Formula	Space group	Case	observed	Functional	Calculated minimum direct band gap [eV]
HfSi4C5	P3m1	-	-	HSE06@PBE	1.866
Al3P2As	P3m1	+2.25% shear strain between [1-100] and [11-20]	-	PBE0	3.983
MoWS₂Se₂	No. 156	-	MoWS2Se2 (alloy, P63/mmc): optical gap = 1.74 eV (nanostructure, UV-Vis absorbance)	GW (G₀W₀@PBE)	1.974
LaAl2ScO6	P3m1	-	-	GW (G₀W₀@PBEsol)	4.433
GeSnO₂	No. 36	-	-	LAK	2.636
HfSi2N4	R3m	-	-	r²SCAN+rVV10	2.750
Mo₃WS₃Te₅	No. 6	P = 4 GPa	-	PBE0@PBE	1.995
BP	F-43m	on the lattice of BAs	BP (F-43m): smallest direct gap = 4.25 eV (film, photo- and electroreflectance)	PBE0@PBE	4.757